Computed values

r²SCAN gives cubic Sn$_6$SiO$_8$ (F-43m) a theoretical direct gap E$_g$,dir of 2.071 eV.
AM05 predicts that SnGeSi2O8 (C2/m) has a theoretical direct gap E$_g$,dir of 2.751 eV.
DD-r²SCANH gives orthorhombic InLuCsF$_7$ (Amm2) a theoretical direct gap E$_g$,dir of 10.37 eV.
Experiment gives Ar (fcc, Fm-3m) a band gap of 14.2 eV. LDA gives hcp Ar (P63/mmc) a theoretical direct gap E$_g$,dir of 8.109 eV.
LDA predicts that BaSrAsI (R3m) (-0.8% biaxial strain in the (11-20) plane) has a theoretical direct gap E$_g$,dir of 1.060 eV.
GW (G₀W₀@r²SCAN) gives rhombohedral Al$_4$PAs$_3$ (R3m) (under 4 GPa pressure) a theoretical direct gap E$_g$,dir of 3.001 eV.
GW (G₀W₀@r²SCAN) predicts that monoclinic Pb$_3$SnF$_4$Br$_4$ (Cm) has a theoretical direct gap E$_g$,dir of 3.736 eV.
optPBE-vdW gives Pb5ZnSe6 (C2/m) a theoretical direct gap E$_g$,dir of 1.010 eV.
HSE06+D3(BJ) gives GeSiC2 (P-6m2) (+1.5% uniaxial strain along [1-100], other dimensions held) a theoretical direct gap E$_g$,dir of 2.370 eV.
HSE gives hexagonal CaKSb (P6$_3$/mmc) a theoretical direct gap E$_g$,dir of 1.288 eV.
TM predicts that tetragonal Sr$_2$OTe (P4/nmm) has a theoretical direct gap E$_g$,dir of 1.897 eV.
DD-r²SCANH predicts that rhombohedral Ga$_4$InP$_2$As$_3$ (R3m) (under 3 GPa pressure) has a theoretical direct gap E$_g$,dir of 1.721 eV.
DD-RSH-CAM gives cubic ZrSr$_6$O$_8$ (Fm-3m) (under 2 GPa pressure) a theoretical direct gap E$_g$,dir of 6.869 eV.
Experimentally, AlN (F-43m) has a smallest direct gap of 5.93 eV (film, spectroscopic ellipsometry). GLLB-SC gives AlN (Fm-3m) (+1.6% uniaxial strain along [111], other dimensions held) a theoretical direct gap E$_g$,dir of 7.668 eV.
Experimentally, unstrained ZnGeN2 (Pna21) has a band gap of 3.42 eV (powder). HSE gives tetragonal zinc germanium nitride (ZnGeN$_2$) (I-42d) (-0.5% equibiaxial strain in (001)) a theoretical direct gap E$_g$,dir of 3.051 eV.
TASK predicts that hexagonal InScTe$_2$ (P6$_3$/mmc) has a theoretical direct gap E$_g$,dir of 0.624 eV.
HSE predicts that orthorhombic SnHfO$_4$ (Cmmm) (-2.25% equibiaxial strain in (100)) has a theoretical direct gap E$_g$,dir of 4.351 eV.
HSE predicts that trigonal Al$_3$Ga$_3$Sb$_4$As$_2$ (P3m1) has a theoretical direct gap E$_g$,dir of 0.963 eV and a directional harmonic mean hole mass ⟨1/m$_h$*⟩⁻¹ of 0.156 m0.
HSE gives orthorhombic SnInF$_5$ (Immm) a theoretical direct gap E$_g$,dir of 3.953 eV.
r²SCAN predicts that KSbTe2 (C2/c) has a theoretical direct gap E$_g$,dir of 1.238 eV.
GW (G₀W₀@HSE06) predicts that rhombohedral Mg$_2$BaAs$_2$O$_8$ (R-3) has a theoretical direct gap E$_g$,dir of 7.189 eV.
AM05 gives rhombohedral AlGa$_3$BP$_5$ (R3m) (under uniaxial strain of -1.5% in the [11-20] direction) a theoretical direct gap E$_g$,dir of 0.733 eV.
PBEsol0 predicts that ZnAg2SiTe4 (I-42m) has a theoretical direct gap E$_g$,dir of 1.485 eV.
HSE predicts that NaGeSb (P63mc) has a theoretical direct gap E$_g$,dir of 0.973 eV.